PET-OMat-S (machine-learned potential) predicts that NbMoWTiO8 (Pm, #6) (remark: doubtful: it relaxed to a cell whose proportions differ from the given one's by over 8%; without LO-TO splitting) has a highest phonon wavenumber at q = 0 (without LO–TO splitting) of 746 1/cm.
DFT (PBE) gives C3Si (P3m1, #156) (remark: without LO-TO splitting) a highest phonon wavenumber at q = 0 (without LO–TO splitting) of 1090 1/cm.
DFT (PBE) predicts that K2TaNbO6 (Fm-3m) (remark: without LO-TO splitting) has a highest phonon wavenumber at q = 0 (without LO–TO splitting) of 867 1/cm.
DFT-LDA gives P (Cmce, #64) (remark: without LO-TO splitting) a highest phonon wavenumber at q = 0 (without LO–TO splitting) of 456 1/cm. In experiments on P (Cmce), the highest zone-centre phonon is 467 cm⁻¹ (orthorhombic A17 black phosphorus, Raman).
DFT (PBEsol) gives the Li-Cr-Ru compound LiCrRu2 (Fm-3m, #225) (remark: without LO-TO splitting) a highest phonon wavenumber at q = 0 (without LO–TO splitting) of 525 1/cm.
SevenNet-0 (machine-learned potential) predicts that the cadmium copper oxide Cd3Cu4O7 (Imm2, #44) (remark: without LO-TO splitting) has a highest phonon wavenumber at q = 0 (without LO–TO splitting) of 508 1/cm.
PET-OMAD-S (machine-learned potential) gives SbPbS2 (P63/mmc, #194) (remark: without LO-TO splitting) a highest phonon wavenumber at q = 0 (without LO–TO splitting) of 321 1/cm.
PBE+D3(BJ) gives the tungsten molybdenum oxide WMoO4 (P-6m2, #187) (+0.5% axial strain in the [1-100] direction) (remark: without LO-TO splitting) a highest phonon wavenumber at q = 0 (without LO–TO splitting) of 719 1/cm.
MACE-MPA-0 (machine-learned potential) predicts that the gold copper magnesium silicide AuCuMg2Si2 (F222, #22) (remark: without LO-TO splitting) has a highest phonon wavenumber at q = 0 (without LO–TO splitting) of 310 1/cm.
PET-OMAD-S (machine-learned potential) gives the zirconium tin nitride ZrSn5N8 (F-43m, #216) (remark: without LO-TO splitting) a highest phonon wavenumber at q = 0 (without LO–TO splitting) of 775 1/cm.
SevenNet-0 (machine-learned potential) predicts that the Co-Ni-Sn compound CoNi2Sn6 (I4/mmm, #139) (remark: without LO-TO splitting) has a highest phonon wavenumber at q = 0 (without LO–TO splitting) of 148 1/cm.
DFT (PBE) predicts that GaSb3N4 (P-43m, #215) (remark: without LO-TO splitting) has a highest phonon wavenumber at q = 0 (without LO–TO splitting) of 427 1/cm.
GFN1-xTB (tight binding) gives CuPt-ordered Ga2PAs (R3m) (remark: without LO-TO splitting) a highest phonon wavenumber at q = 0 (without LO–TO splitting) of 303 1/cm.
PET-OMAD-S (machine-learned potential) predicts that the vanadium molybdenum ruthenium silicide V2MoRu3Si3 (Amm2, #38) (remark: without LO-TO splitting) has a highest phonon wavenumber at q = 0 (without LO–TO splitting) of 477 1/cm.
MACE-MPA-0 (machine-learned potential) gives ScSbSeTe2 (Imm2, #44) (remark: without LO-TO splitting) a highest phonon wavenumber at q = 0 (without LO–TO splitting) of 187 1/cm.
PBEsol+D3 predicts that the magnesium cadmium zinc oxide MgCdZn2O4 (Amm2, #38) (remark: without LO-TO splitting) has a highest phonon wavenumber at q = 0 (without LO–TO splitting) of 592 1/cm.